Comparing methods with experiment: formation energy

C6H4O4N2 (P21/c)
- measured: -38.01 kJ/mol, or -0.02462 eV/atom (formation enthalpy, combustion calorimetry)
- calculated, r2SCAN+rVV10: -0.101 eV/atom

orthorhombic IrSi
- measured: -129 kJ/mol, or -0.667 eV per atom (formation enthalpy)
- measured: -134 kJ/mol, or -0.694 eV/atom (formation enthalpy, 298 K)
- measured: -133.89 kJ/mol, or -0.69383 eV/atom (formation enthalpy)
- calculated, PET-OMATPES (a learned potential that was trained on r2SCAN), at its own relaxed structure and not DFT's: -0.721 eV/atom
- calculated, optB86b-vdW: -0.651 eV/atom
- calculated, GGA-PBE: -0.684 eV/atom
- calculated, DFT-LDA: -0.731 eV/atom
- calculated, HSE: -0.854 eV/atom

rankinite (Ca3Si2O7)
- measured: -946.7 kcal/mol, or -3.421 eV/atom (formation enthalpy)
- measured: -3928 kJ/mol, or -3.3922 eV/atom (formation enthalpy, 298 K)
- measured: -3942.6 kJ/mol, or -3.4052 eV/atom (formation enthalpy, rankinite, 298 K)
- measured: -3943 kJ/mol, or -3.4055 eV/atom (formation enthalpy, rankinite, 298 K)
- calculated, r2SCAN+rVV10: -3.347 eV/atom
- calculated, r²SCAN: -3.302 eV/atom

CaB6 (Pm-3m)
- measured: -28.6 kcal/mol, or -0.177 eV/atom (formation enthalpy, 298 K)
- calculated, GGA-PBE: -0.409 eV/atom
- calculated, r²SCAN: -0.477 eV/atom
- calculated, GGA-PBEsol: -0.392 eV/atom
- calculated, HSE: -0.43 eV/atom
- calculated, DFT-LDA: -0.404 eV/atom